Task: estimate the PBEsol+D3(BJ) result for Bi2Na2SeS3 in #44 (remark: doubtful: it includes the strain energy of another functional's geometry).
Answer: formation energy from the elements -0.84 eV per atom

Q: What does r2SCAN+D3(BJ) give for HfTiS4 in P2/m?
A: The formation energy from the elements is -1.72 eV per atom.

Q: What does PW91 give for Sr3Zn6Sb5As in P31m?
A: The formation energy from the elements is -0.50 eV per atom.

Task: estimate the PET-MAD-S 1.6 (machine-learned potential) result for Ti4HfN5 in #71.
Answer: formation energy from the elements -1.97 eV per atom

Task: estimate the r2SCAN+D3(BJ) result for a sheet of Ga2TeSe in P3m1 (1 layer) (remark: doubtful: it includes the strain energy of another functional's geometry).
Answer: formation energy from the elements -0.47 eV per atom

Task: estimate the DFT-LDA result for AlInSc2N4 in #166 (remark: doubtful: it includes the strain energy of another functional's geometry).
Answer: formation energy from the elements -1.70 eV per atom

Task: estimate the PBE+D3(BJ) result for an ultrathin sheet of Sb4Se3Te3 in #6 (1L nanosheet).
Answer: formation energy from the elements -0.08 eV per atom

Task: estimate the PBE+D3(BJ) result for an ultrathin sheet of ReMoS2Se2 in #8 (1L nanosheet).
Answer: formation energy from the elements -0.44 eV per atom

Q: What does r2SCAN+rVV10 give for Pb7S6Se in #12?
A: The formation energy from the elements is -0.73 eV per atom.

Task: estimate the rSCAN result for In4Ga2AsP2Sb3 in P1 (remark: doubtful: it includes the strain energy of another functional's geometry).
Answer: formation energy from the elements -0.29 eV per atom

Q: What does DFT (PBE) give for Nb2TiMn3P6 in #162?
A: The formation energy from the elements is -0.78 eV per atom.

Q: What does r2SCAN meta-GGA give for NiCoGeSi in #4 (remark: doubtful: it includes the strain energy of another functional's geometry)?
A: The formation energy from the elements is -0.23 eV per atom.

Task: estimate the r2SCAN meta-GGA result for Zr2NbMoC4 in C2/m (remark: doubtful: it includes the strain energy of another functional's geometry).
Answer: formation energy from the elements -0.72 eV per atom

Q: What does DFT (PBEsol) give for Sn2Rh3La3Sb in #38?
A: The formation energy from the elements is -0.94 eV per atom.

Q: What does PET-OMat-S (machine-learned potential) give for LiCsBr2 in #129?
A: The formation energy from the elements is -1.79 eV per atom.

Task: estimate the PET-MAD-S 1.6 (machine-learned potential) result for Ni3Sn-type lanthanum trialuminide in #194.
Answer: formation energy from the elements -0.50 eV per atom
In the lab, it shows a formation enthalpy of -176 kJ/mol, or -0.456 eV/atom (powder, direct calorimetry).

Q: What does DFT (PBE) give for gallium antimonide-I?
A: The formation energy from the elements is -0.17 eV per atom.
Experimentally, GaSb (F-43m) has a formation enthalpy of -44 kJ/mol (zincblende, 298 K).

Task: estimate the rSCAN result for L12 Pb3La.
Answer: formation energy from the elements -0.54 eV per atom
Measurements on it find a formation enthalpy of -229.3 kJ/mol (300 K, direct isoperibol calorimetry).

Q: What does DFT (PBE) give for In2BP2As in I-4m2 (remark: doubtful: it includes the strain energy of another functional's geometry)?
A: The formation energy from the elements is 0.11 eV per atom.

Q: What does DFT (PBE) give for WC-type molybdenum phosphide (remark: doubtful: it includes the strain energy of another functional's geometry)?
A: The formation energy from the elements is -0.66 eV per atom.

Task: estimate the r2SCAN+rVV10 result for rock-salt lead telluride in #225 (remark: doubtful: it includes the strain energy of another functional's geometry).
Answer: formation energy from the elements -0.50 eV per atom
In the lab, PbTe (Fm-3m) shows a formation enthalpy of -70.6 kJ/mol (at 298 K).

Q: What does DFT (PBEsol) give for PdCo3 in #47?
A: The formation energy from the elements is 0.06 eV per atom.

Task: estimate the r2SCAN meta-GGA result for Hf2Sn2S5O3 in Cm.
Answer: formation energy from the elements -1.59 eV per atom

Q: What does optB86b-vdW give for TaReS4 in Pm (remark: doubtful: it includes the strain energy of another functional's geometry)?
A: The formation energy from the elements is -1.04 eV per atom.